{"formula": "Na5PH2", "sg": "P4/mmm, #123", "xc": "PBE+D3(BJ)", "theoretical smallest direct gap [eV]": 0.503}
{"formula": "Al2AsSb", "sg": "P3m1, #156", "xc": "DFT-PBE", "theoretical smallest direct gap [eV]": 0.282}
{"formula": "spinel Rh2MgO4", "xc": "B3LYP", "theoretical smallest direct gap [eV]": 3.443}
{"formula": "Tl6SiGeF14", "sg": "Cmmm, #65", "xc": "r2SCAN+rVV10", "theoretical smallest direct gap [eV]": 3.860}
{"formula": "ZnO", "sg": "F-43m", "case": "-0.5% biaxial strain in the (111) plane", "xc": "LDA+U", "theoretical smallest direct gap [eV]": 1.498, "experiment": "unstrained ZnO (zinc blende, F-43m): band gap = 3.27 eV"}
{"formula": "cubic perovskite caesium cadmium fluoride", "case": "+2.4% shear, axes [001] and [110]", "xc": "HSE06@PBE", "theoretical smallest direct gap [eV]": 6.296}
{"formula": "hafnium zirconate", "sg": "Pmmn, #59", "case": "+6.75% shear, axes [100] and [001]", "xc": "DFT-PBE", "theoretical smallest direct gap [eV]": 4.294}
{"formula": "Ta2O5", "sg": "Cmmm", "xc": "DFT-PBE", "theoretical smallest direct gap [eV]": 2.828, "experiment": "Ta2O5 (Amm2): band gap = 4.0 eV (powder, diffuse reflectance)"}
{"formula": "alpha-lanthanum metaborate", "case": "biaxially strained by -1.2% in the (001) plane", "xc": "HSE06@PBE", "theoretical smallest direct gap [eV]": 8.049}
{"formula": "lanthanum scandium aluminum oxide La2ScAlO6", "sg": "R-3, #148", "xc": "DFT (LDA)", "theoretical smallest direct gap [eV]": 4.438}
{"formula": "ZrHfGeSiO8", "sg": "I-4, #82", "case": "+2.25% strain along [100], no Poisson relaxation", "xc": "DFT-r2SCAN", "theoretical smallest direct gap [eV]": 4.580}
{"formula": "IrBr3", "case": "sheet", "xc": "HSEsol", "theoretical smallest direct gap [eV]": 3.185}
{"formula": "TiSi3O8", "sg": "C2/m, #12", "xc": "PBE0", "theoretical smallest direct gap [eV]": 4.365}
{"formula": "PbSnSe2", "sg": "R-3m", "xc": "HSE03+SOC", "theoretical smallest direct gap [eV]": 0.163}
{"formula": "Li4CaSe2I2", "sg": "P4/mmm", "xc": "GW (G0W0 from PBE)", "theoretical smallest direct gap [eV]": 4.562}
{"formula": "tetragonal perovskite barium metatitanate", "case": "under uniaxial strain of +0.5% in the [001] direction", "xc": "TPSS", "theoretical smallest direct gap [eV]": 2.578, "experiment": "unstrained BaTiO3 (tetragonal, P4mm): smallest direct gap = 3.05 eV (single crystal, 298 K, from k^2 extrapolation, optical absorption edge)"}
{"formula": "strontium hafnium zirconium oxide Sr3Hf2ZrO9", "sg": "P4/mmm, #123", "case": "biaxially strained by -3% in the (001) plane", "xc": "SCAN", "theoretical smallest direct gap [eV]": 4.319}
{"formula": "InAlP2", "sg": "P-4m2", "case": "-1% uniaxial strain along [001]", "xc": "GW (G0W0 from PBE)", "theoretical smallest direct gap [eV]": 2.394, "experiment": "Al0.5In0.5P (alloy, F-43m): smallest direct gap = 2.61 eV (film, 6e+17 carriers per cm³, p-type cladding layer in laser structure, photoreflectance)"}
{"formula": "lithium metagallate", "sg": "P4/mmm, #123", "xc": "DFT-PBE", "theoretical smallest direct gap [eV]": 0.911, "experiment": "LiGaO2 (orthorhombic, Pna21): band gap = 5.6 eV"}
{"formula": "ZnCdGa4O8", "sg": "F-43m", "case": "at 7.5 GPa", "xc": "mBJ", "theoretical smallest direct gap [eV]": 4.261}
{"formula": "Hf2S3Se", "case": "sheet, +3% uniaxial strain in its plane, at right angles to a shortest lattice vector, other dimensions held", "xc": "HSE06@PBE", "theoretical smallest direct gap [eV]": 1.963}
{"formula": "Cd3ZnSSe3", "sg": "Pm", "case": "+1.6% biaxial strain in the (001) plane", "xc": "PBE0@PBE", "theoretical smallest direct gap [eV]": 2.096}
{"formula": "AlB2N3", "sg": "Amm2", "case": "at 2 GPa", "xc": "DFT (LDA)", "theoretical smallest direct gap [eV]": 3.159}
{"formula": "GeAsSe", "case": "freestanding sheet, biaxial in-plane strain ε = +3%", "xc": "DFT (LDA)", "theoretical smallest direct gap [eV]": 1.534}
{"formula": "indium aluminum antimonide InAlSb2", "sg": "I-42d, #122", "case": "biaxially strained by +2% in the (001) plane", "xc": "PBE+D4", "theoretical smallest direct gap [eV]": 0.320}
{"formula": "Ga3In3PAs5", "sg": "Pmm2, #25", "xc": "DFT-r2SCAN", "theoretical smallest direct gap [eV]": 0.443}
{"formula": "indium gallium aluminum antimonide In2GaAlSb4", "sg": "P-4m2, #115", "xc": "PBE0@PBE", "theoretical smallest direct gap [eV]": 1.423}
{"formula": "Cd2Al3GaS8", "sg": "C2", "case": "+1.5% biaxial strain in the (010) plane", "xc": "DFT-PBEsol", "theoretical smallest direct gap [eV]": 2.514}
{"formula": "zinc-blende lead monotelluride", "sg": "F-43m, #216", "xc": "DFT-HSE06", "theoretical smallest direct gap [eV]": 1.657, "experiment": "PbTe (rocksalt, Fm-3m): smallest direct gap = 0.32 eV (300 K)"}
{"formula": "Hf2TiSnS8", "case": "sheet", "xc": "DFT-PBEsol", "theoretical smallest direct gap [eV]": 0.620}
{"formula": "W3MoSe4Te3S", "sg": "Pm", "case": "+3.38% shear strain between [100] and [010]", "xc": "DFT (LDA)", "theoretical smallest direct gap [eV]": 0.802}
{"formula": "MoSTe", "case": "freestanding sheet, biaxial in-plane strain ε = +2%", "xc": "HSE06@PBE", "theoretical smallest direct gap [eV]": 1.766}